Simulation summary

r2SCAN gives Pb2O3 [P21/c, #14] a formation energy from the elements of -1.07 eV/atom. Experiment gives it a formation enthalpy of -491.7 kJ/mol (298 K). RPA gives A15 Mo3Al (structure relaxed at the r²SCAN level) a formation energy from the elements of -0.24 eV/atom. rVV10 predicts that B20 ReSi has a formation energy from the elements of -0.17 eV/atom. Measurements on it find a formation enthalpy of -52.7 kJ/mol (298 K). r²SCANh gives C15 PrPt2 a formation energy from the elements of -1.17 eV/atom. rev-vdW-DF2 predicts that PrPt [Pnma, #62] has a formation energy from the elements of -1.14 eV/atom. Experiment gives PrPt (Cmcm) a formation enthalpy of -206.9 kJ/mol, or -1.072 eV/atom (298 K, high temperature calorimetry). r²SCANh gives Na2In2SiS6 [Cc, #9] a formation energy from the elements of -1.05 eV/atom. PBE0 predicts that rhombohedral KIO3 [R3m] has a formation energy from the elements of -0.86 eV/atom. As measured, KIO3 (monoclinic) has a formation enthalpy of -121.5 kcal/mol (298 K). r²SCAN+D3 gives KEuSiS4 [P21] a formation energy from the elements of -1.51 eV/atom. MS2 predicts that villiaumite (NaF) has a formation energy from the elements of -2.70 eV/atom. Experimentally, it has a formation enthalpy of -2.9727 eV/atom (villiaumite). PBE0 predicts that Ni3S4 [Fd-3m, #227] has a formation energy from the elements of -0.48 eV/atom. Experiment gives it a formation enthalpy of -301.2 kJ/mol (298 K). r²SCAN+rVV10 predicts that KPb2Cl5 [P21/c, #14] (remark: it relaxed far from the starting structure) has a formation energy from the elements of -1.69 eV/atom. r²SCAN0 predicts that KTaO3 [Pm-3m] has a formation energy from the elements of -2.94 eV/atom. Measurements on it find a formation enthalpy of -1408 kJ/mol (perovskite, powder, calorimetry).